La3Th3PaO13 [R-3]
functional: HSE06 hybrid DFT
calculated E_gap: 5.13 eV

In2Rb [Pm-3m]
functional: r2SCAN meta-GGA
calculated E_gap: 0.00 eV

F15O17Te8 [P-1]
functional: HSE06 hybrid DFT
calculated E_gap: 2.91 eV

BaSrCu2S3 [P21]
functional: r2SCAN meta-GGA
calculated E_gap: 1.14 eV

BaC3P3O9NH10 [P-1]
functional: HSE06 hybrid DFT
calculated E_gap: 7.58 eV

Li3As [P63/mmc]
functional: DD-r²SCANH with spin-orbit coupling
calculated E_gap: 1.56 eV

AuF6Fe [R32]
functional: HSE06 hybrid DFT
calculated E_gap: 3.23 eV

B48Mn3Si8Zr [Pm]
functional: r2SCAN meta-GGA
calculated E_gap: 0.00 eV

AgBr3Sn [Cm]
functional: r²SCAN+rVV10
calculated E_gap: 2.14 eV

ordered CdTe0.2Se0.8 [Imm2]
functional: HSE06 hybrid DFT
calculated E_gap: 1.25 eV
measured: CdTe0.2Se0.8 (alloy, P63mc): band gap = 1.56 eV (film, optical absorption)

zirconium nitride (ZrN) [Immm], spin-unpolarized
functional: r2SCAN meta-GGA
calculated E_gap: 0.00 eV
measured: ZrN (Fm-3m): band gap = 0 eV (a metal, no gap)

MoS8Ta3 [Cm]
functional: rev-vdW-DF2
calculated E_gap: 0.00 eV

O5SiV2 [Fddd]
functional: r²SCAN+U
calculated E_gap: 1.42 eV

CuFeMgO6Ru [P1]
functional: HSE06 hybrid DFT
calculated E_gap: 2.28 eV

B6OS6 [P-3m1]
functional: HSE06 hybrid DFT
calculated E_gap: 3.37 eV

BC7Li [Pnma]
functional: HSE06 hybrid DFT
calculated E_gap: 0.59 eV

Pt2In3Al [Ibam]
functional: r2SCAN meta-GGA
calculated E_gap: 0.00 eV

Ca5P4V [Pmc21]
functional: r2SCAN meta-GGA
calculated E_gap: 0.22 eV

Cs2V2As2S [Cmmm]
functional: HSE06 hybrid DFT
calculated E_gap: 0.00 eV

AgBI4 [P-42c]
functional: r2SCAN meta-GGA
calculated E_gap: 2.91 eV

LaMnSbTe [P4/nmm]
functional: HSE06 hybrid DFT
calculated E_gap: 0.00 eV

Fe3MoO6 [R-3]
functional: HSE06 hybrid DFT
calculated E_gap: 0.55 eV

B2Be15C6Si [Pmmn]
functional: r2SCAN meta-GGA
calculated E_gap: 0.40 eV

MnO2Sr [Pmmn]
functional: HSE06 hybrid DFT
calculated E_gap: 2.61 eV

chalcopyrite GeSb2Zn
functional: HSE06 hybrid DFT
calculated E_gap: 0.51 eV

B5MoO20Ta3W [I41md]
functional: HSE06 hybrid DFT
calculated E_gap: 1.84 eV

MnSb2Se4 [R-3m]
functional: r²SCAN+rVV10
calculated E_gap: 0.55 eV
measured: MnSb2Se4 (C2/m): band gap = 0.31 eV (powder, infrared diffuse reflectance)

Ge5SiSn [C2]
functional: r2SCAN meta-GGA
calculated E_gap: 0.54 eV

Fe2Ni5Cu [P4/mmm]
functional: r2SCAN meta-GGA
calculated E_gap: 0.00 eV

O6ReU [P21/m]
functional: r²SCAN+rVV10
calculated E_gap: 1.26 eV

MgNi2H3 [Cmce]
functional: r2SCAN meta-GGA
calculated E_gap: 0.00 eV

holmium oxybromide (HoOBr) [Pmmn]
functional: HSE06 hybrid DFT
remark: 4f levels left out
calculated E_gap: 5.66 eV